Computed values

r2SCAN run on Pd₂Pt₂GeSi (Cm, no. 8) finished: shortest Pd–neighbor distance in the first coordination shell = 2.424 angstrom, maximum first-shell bond length around palladium = 3.120 angstrom
GFN1-xTB (tight binding) run on ordered GaP₀.₆As₀.₄ (R3m, no. 160) finished: lowest optical-branch frequency at the BZ center (negative for an imaginary mode) = 41.44 1/cm
GFN1-xTB (tight binding) run on InGaN2 (Pmc21), -1.5% uniaxial strain along [010] finished: E(ε) − E(0) = 1.100 meV per atom, uniaxial normal stress (compression negative) = -1.557 GPa
RPBE run on Sb₂Sr₂CaCu₂O₈ (I4/mmm, no. 139) finished: calculated band gap = 0.00 eV
PBE run on CdI₂, freestanding sheet, biaxial in-plane strain ε = -2% finished: IP = 6.26 eV
SevenNet-0 (machine-learned potential) run on Mn₃O₄ (I4₁/amd, no. 141), under biaxial strain of +2% in the (100) plane (remark: not the ground state) finished: E(ε) − E(0) = 5.383 meV per atom, average in-plane stress (tensile positive) = 3.576 GPa
PBEsol run on wurtzite CuCl (P63mc) (remark: doubtful) finished: elastic modulus C11 = 72.62 GPa, elastic modulus C12 = 53.15 GPa, elastic modulus C13 = 53.07 GPa, elastic modulus C33 = 93.91 GPa, VRH Poisson's ratio = 0.415, polycrystalline P-wave velocity = 4.152 km s⁻¹; vs measured: CuCl (zincblende, F-43m): Poisson's ratio 0.396 (Hill average from single-crystal stiffnesses, ultrasonic pulse), longitudinal speed of sound 3.512 km/s (Hill average from single-crystal stiffnesses, ultrasonic pulse)
PBEsol run on fcc Ir (Fm-3m) finished: atomic volume = 14.1 A^3/atom; vs measured: volume 14.15 Å³/atom (diffraction)
rVV10 run on In₂TeO₃ (Pma2, no. 28), lattice parameters set to Hg₂TeO₃ values (remark: doubtful: the gap is so narrow that the bands may be crossed or inverted) finished: calculated band gap = 0.03 eV
r2SCAN run on ordered PbS₀.₅Te₀.₅ (P4/nmm, no. 129), at 3 gigapascals finished: ΔV/V0 = -5.453 %
MACE-MPA-0 (machine-learned potential) run on zinc-blende AlP (F-43m) finished: formation energy = -0.63 eV atom⁻¹; vs measured: formation enthalpy -164.5 kJ/mol (298 K, relative to white phosphorus)
r²SCAN+D3(BJ) run on Si₄C (Cm, no. 8), under biaxial strain of +1% in the (0001) plane finished: DOS near EF (about ±0.2 eV) = 0.079 states/eV per atom
r2SCAN run on GaAlO₃ (Cm, no. 8) finished: atomic volume = 9.9 A^3/atom
PBE0@PBE run on Bi₃AsSe₆, freestanding sheet finished: calculated band gap = 1.75 eV
PET-OMat-S (machine-learned potential) run on PtNa₂I₆ (Fm3̄m, no. 225) finished: atomic volume = 39.0 A^3/atom
r2SCAN run on FeCo (Cmmm, no. 65) finished: DOS near EF (about ±0.2 eV) = 0.510 states/eV per atom, average Fermi velocity = 5.532 10⁵ m/s, DOS spin polarization near EF = -49.45 %, highest spin magnetic moment among all atomic sites = 2.789 μB; vs measured: Fe0.5Co0.5 (alloy): ordered moment 2.9 μB (for Fe, neutron diffraction)